When tetragonal CuBaTeF in P4/nmm is calculated with hybrid DFT (HSE06), the computed band gap E_g is 1.94 eV. As measured, it has a band gap of 2.3 eV. We ran GW (G0W0@r2SCAN) on Na2MgSiSe4 in I-42m and found that its computed band gap E_g is 3.95 eV. When monoclinic potassium tetracyanopalladate in C2/m is calculated with hybrid DFT (HSE06), the computed band gap E_g is 5.58 eV. We ran DFT (r2SCAN) on cubic AlCu4Li in F-43m and found that its computed band gap E_g is 0.00 eV. We ran DFT (r2SCAN) on tetragonal Al2RuRe8Si3 in P4/mmm and found that its computed band gap E_g is 0.00 eV. When monoclinic BaNdO4B in Pm is calculated with hybrid DFT (HSE06) (remark: 4f levels left out), the computed band gap E_g is 4.83 eV. We ran hybrid DFT (HSE06) on orthorhombic VLiCs2O4 in Cmc21 and found that its computed band gap E_g is 5.64 eV. As measured, VLiCs2O4 (Cmc21) has an optical gap of 3.7 eV (at an unstated temperature, by diffuse reflectance, on a polycrystalline sample). We ran DFT (r2SCAN) on tetragonal BeAg2Te2 in P-4m2 and found that its computed band gap E_g is 0.49 eV. We ran r2SCAN+rVV10 on orthorhombic Ag2CaCl4 in Cmmm and found that its computed band gap E_g is 1.93 eV. We ran r2SCAN+rVV10 on trigonal In3Hf2C in P-3m1 and found that its computed band gap E_g is 0.00 eV. We ran DFT (r2SCAN) on tetragonal SnW4B2 in I4/mcm and found that its computed band gap E_g is 0.00 eV. We ran r2SCAN+rVV10 on Cs2AgGeBr2Cl4 in I4/mmm and found that its computed band gap E_g is 0.00 eV. When tetragonal SrBa2I6 in I4/mmm is calculated with hybrid DFT (HSE06), the computed band gap E_g is 4.24 eV. When α-mercury diiodide is calculated with hybrid DFT (HSE06), the computed band gap E_g is 2.05 eV. In experiments on it, the band gap is 2.1 eV (tetragonal (red), single crystal). We ran hybrid DFT (HSE06) on orthorhombic Bi2RbF7 in Pmmn and found that its computed band gap E_g is 5.45 eV. When trigonal HfNiS2 in P-3m1 is calculated with hybrid DFT (HSE06), the computed band gap E_g is 0.62 eV.